When Li₃SbNi₂O₆ (No. 12) is calculated with DFT-HSE06, the volume is 9 Å³ per atom. Experiment gives it a volume of 9.40 Å³/atom (298 K, diffraction).

We ran DFT-PBEsol on TiCrCo₁₀ (No. 1) (remark: doubtful) and found that its volume is 11 Å³ per atom.

We ran DFT-HSE06 on ordered Hf₀.₂₅Zr₀.₅Ti₀.₂₅SO (No. 5) and found that its volume is 18 Å³ per atom.

We ran DFT-PBEsol on CdZn₅Te₆ (No. 8) and found that its volume is 29 Å³ per atom.

When Na4BrCl3 (Pm-3m) is calculated with DFT (LDA), the volume is 22 Å³ per atom.

When ordered Sn₀.₂Ge₀.₈S₀.₂Te₀.₄Se₀.₄ (No. 6) is calculated with PET-OMat-S (machine-learned potential), the volume is 27 Å³ per atom.

When Zr₂RuRh (No. 38) is calculated with DFT-HSE06, the volume is 18 Å³ per atom.

We ran DFT-HSE06 on Fe₂SN₃ (No. 6) (remark: doubtful: it relaxed to a cell whose proportions differ from the given one's by over 8%) and found that its volume is 9 Å³ per atom.

When Mn₂Pt₆Ni (No. 69) is calculated with PET-OMat-S (machine-learned potential) (remark: not the ground state), the volume is 15 Å³ per atom.

We ran DFT-PBEsol on HfNiSi (F-43m) and found that its volume is 16 Å³ per atom.

When ordered AgZnAl₀.₂₅Ga₀.₇₅Te₃ (No. 1) is calculated with DFT-HSE06, the volume is 30 Å³ per atom.

We ran PET-OMat-S (machine-learned potential) on Cr5Mn (Cmmm) and found that its volume is 11 Å³ per atom.

When Nb₂Al₃ (No. 12) is calculated with DFT-PBEsol, the volume is 16 Å³ per atom.

We ran PET-OMat-S (machine-learned potential) on Ni6Zn2Ge (P-62m) and found that its volume is 12 Å³ per atom.

We ran PET-OMAD-S (machine-learned potential) on ordered Mg₀.₄Cd₀.₆S (No. 44) and found that its volume is 24 Å³ per atom.

We ran DFT-HSE06 on CaMg2CdTe3Se (Immm) and found that its volume is 27 Å³ per atom.

We ran DFT (LDA) on MgHg2S3 (Cm) and found that its volume is 23 Å³ per atom.

When monoclinic AlNbO4 (C2/m) is calculated with DFT-HSE06, the volume is 12 Å³ per atom.

We ran DFT-PBEsol on Hf₄ZrRh (No. 123) and found that its volume is 20 Å³ per atom.

We ran DFT-PBEsol on Na₂LiTeF (No. 123) and found that its volume is 19 Å³ per atom.

We ran DFT-r2SCAN on CaLa₂Ag₆ (No. 191) and found that its volume is 24 Å³ per atom.

We ran DFT-PBEsol on TiNb2Ru3 (P-3m1) and found that its volume is 15 Å³ per atom.

We ran mBEEF on Y₃Au₂Ga (No. 123) and found that its volume is 23 Å³ per atom.

When PdRu6 (C2/m) is calculated with SG4, the volume is 14 Å³ per atom.

We ran DFT-r2SCAN on Nb₃Hg₂ (No. 139) and found that its volume is 19 Å³ per atom.

We ran DFT-r2SCAN on WMo2Ga (P42/mmc) and found that its volume is 15 Å³ per atom.

We ran DFT-r2SCAN on Nb₆Ta₃Mo₂Ti (No. 71) and found that its volume is 17 Å³ per atom.

When ZrV₃Ni₈Ga₄ (No. 221) is calculated with DFT-r2SCAN, the volume is 12 Å³ per atom.

When LiSbS (No. 11) is calculated with DFT-PBEsol, the volume is 23 Å³ per atom.

We ran DFT-r2SCAN on FeSbSe (P21/c) and found that its volume is 18 Å³ per atom.

When YPd₂Bi (No. 123) is calculated with PET-MAD-S 1.6 (machine-learned potential), the volume is 21 Å³ per atom.

We ran BEEF-vdW on VPd5 (Cmmm) (remark: doubtful) and found that its volume is 15 Å³ per atom.